First-principles data

Calculations on NaLuO2 (space group P63/mmc) (at 2 GPa) with r2SCAN (remark: without LO-TO splitting) yield a maximum zone-center phonon frequency (no LO-TO splitting) of 529 cm⁻¹. Calculations on CdO6PbY2 (space group No. 146) (on the lattice of CdBi2PbO6) with r2SCAN yield a theoretical minimum direct band gap of 1.713 eV. With WC, we obtain for Cs2CoS2F (space group P-3m1) a direction-averaged hole mass mh (harmonic mean) of 2.495 m_0. When CuPt7 (Fm-3m) is measured, the volume is 14.77 Å³/atom (diffraction). Calculations on CuPt7 (space group No. 225) with PET-OMat-S (machine-learned potential) yield an atomic volume of 15.2 Å³/atom. Calculations on IrSi2Ti2 (space group No. 71) with r2SCAN yield an atomic volume of 14.7 Å³/atom. Calculations on BiLu2O6Sb (space group No. 146) (-0.5% biaxial strain in the (0001) plane) with PBEsol+D3 yield a theoretical energy gap of 2.75 eV. Calculations on In3GaGe4O14 (space group R-3m) with HSE06 yield an atomic volume of 10.2 Å³/atom. With PBEsol, we obtain for Ca2AsP3N8 (space group P1) an E_f of -0.71 eV per atom. With MACE-MPA-0+D3(BJ) (machine-learned potential), we obtain for copper aluminum ditelluride (space group No. 122) (-3% biaxial strain in the (100) plane) an atomic volume of 26.5 Å³/atom. Calculations on AgI5Na4 (space group No. 71) with PBEsol yield an atomic volume of 31.4 Å³/atom. Calculations on rhodium diarsenide (space group No. 14) with r2SCAN yield an atomic volume of 17.5 Å³/atom. With PET-OMAD-S (machine-learned potential), we obtain for Be2SnGeSb2As2 (space group C2) a lowest zone-centre optic mode frequency (negative when imaginary) of 69.01 cm⁻¹.